Calculations on ordered NbAs₀.₅P₀.₅ (Imm2, No. 44) (+3% [010] uniaxial strain) with PBEsol yield an a-axis length of 3.320 Å, a lattice parameter b of 3.505 Å, a cell parameter along the c axis of 11.33 Å, a theoretical density of 7.350 g/cm^3, a mean nearest-neighbour (NN) spacing of 2.546 Å and a shortest Nb–neighbor distance in the first coordination shell of 2.510 Å.

With PBEsol, we obtain for GeMoCSn (Pmm2, No. 25) a volume per atom of 18.8 Å³ per atom.

With RPBE, we obtain for Pb₄Mg₂Se₄TeS (Amm2, No. 38) a hole eff. mass (directional harmonic avg.) of 0.190 m_e.

With r²SCAN, we obtain for W₂MoVS₈ (Pmm2, No. 25) (biaxial ε∥ = +1.5%, (010) plane) a density of electronic states g(E) within roughly 0.4 eV on either side of the Fermi level of 0.220 states/eV per atom.

With PBE+D3(BJ), we obtain for Zr₄SSe₆Te (P3m1, No. 156) (+1% (0001) biaxial strain, out-of-plane dimension fixed) a mean nearest-neighbour (NN) spacing of 2.687 Å, a shortest S–neighbor distance in the first coordination shell of 2.568 Å and a maximum distance from S to its first-shell neighbors of 2.568 Å.

With GLLB-SC, we obtain for CuGaI₄ (I4̄, No. 82) (biaxial ε∥ = +2.25%, (001) plane) a calculated min. direct gap of 3.292 eV.

With PBE, we obtain for GeBiInTe₄ (I4̄m2, No. 119) (4 GPa) a calculated energy band gap of 0.00 eV.

With LDA, we obtain for a nanosheet of Ta₃SnSe₈ an electron work function of 5.25 eV.

With GFN1-xTB (tight binding), we obtain for CSi5 (P-6m2) a volume per atom of 18.3 Å³ per atom.

With PBE, we obtain for PtFe₅ (C2/m, No. 12) (in the PtNi₅ lattice) (remark: doubtful) an electronic density of states at the Fermi level N(EF) of 1.327 states/eV per atom.

With LDA, we obtain for Ni₃Ag₃Sn₂ (Pm, No. 6) (+3% (001) biaxial strain, out-of-plane dimension fixed) a density of electronic states g(E) within roughly 0.2 eV on either side of the Fermi level of 0.547 states/eV per atom, an energy relative to the unstrained structure of 26.88 meV atom⁻¹ and an avg. in-plane stress (+ = tension) of 8.688 GPa.

With PBEsol, we obtain for ScTiO₃ (R3̄c, No. 167) a theoretical density of 4.378 g/cm^3, a mean nearest-neighbour (NN) spacing of 2.001 Å, an a-axis length of 5.365 Å, a cell parameter along the c axis of 12.85 Å and a ⟨d⟩ from the Ti site to its 6 NNs of 1.994 Å.

With PBE, we obtain for CdZnSSe (P3m1, No. 156) a conduction-band effective mass of 0.10 m_e.

Calculations on Mg₇PbSe₆Te₂ (Amm2, No. 38) (-1.2% [001] uniaxial strain) with PBE+D3(BJ) yield a volume per atom of 29.6 Å³ per atom.

With PBE, we obtain for ordered Hf₀.₅Zr₀.₅ (Cmmm, No. 65) (remark: without LO-TO splitting) a highest phonon wavenumber at q = 0 (without LO–TO splitting) of 84 cm⁻¹.

Calculations on tetragonal strontium bismuth tantalum oxide (biaxial ε∥ = -3%, (001) plane) with PBEsol yield a volume per atom of 13.0 Å³ per atom. Experiment gives unstrained SrBi2Ta2O9 (I4/mmm) a volume of 13.85 Å³/atom (diffraction).

With PBEsol, we obtain for ordered In₀.₂Ga₀.₈Sb (R3m, No. 160) (-1.5% [0001] uniaxial strain) an energy relative to the unstrained structure of 1.759 meV atom⁻¹ and a uniaxial stress (+ tensile, − compressive) of -1.163 GPa.

Calculations on GeSi₂O₆ (C2, No. 5) (+2% [100] uniaxial strain) with HSE06@PBE yield a calculated min. direct gap of 6.614 eV.

Calculations on LiCaP (P6̄2m, No. 189) (biaxial ε∥ = +2%, (0001) plane) with PET-OMAD-S+D3(BJ) (machine-learned potential) yield a volume per atom of 18.3 Å³ per atom.

Calculations on PtNiGeSi (Pm, No. 6) (+2% (100) biaxial strain, out-of-plane dimension fixed) with PBEsol yield a mean nearest-neighbour (NN) spacing of 2.380 Å, a shortest Pt–neighbor distance in the first coordination shell of 2.385 Å and a maximum distance from Pt to its first-shell neighbors of 2.932 Å.

Calculations on TaAs (I41md) with PBE yield a G_VRH of 94.27 GPa, a VRH Young's modulus of 240.0 GPa, an elastic stiffness constant C11 of 287.4 GPa, an elastic stiffness constant C12 of 152.6 GPa, an elastic stiffness constant C13 of 120.4 GPa and an elastic stiffness constant C33 of 239.3 GPa.

Calculations on CsPb₂Br₅ (I4/mcm, No. 140) with SCAN yield a calculated min. direct gap of 3.524 eV.

Calculations on Cd7HgTe8 (Cm) with SevenNet-0 (machine-learned potential) yield a G_VRH of 9.98 GPa and a VRH Young's modulus of 27.32 GPa.

Calculations on MnFePtNi₅ (Pmm2, No. 25) (in the MnFeCoNi₅ lattice) with PBEsol yield a mean nearest-neighbour (NN) spacing of 2.423 Å and a ⟨d⟩ from the Pt site to its 12 NNs of 2.509 Å.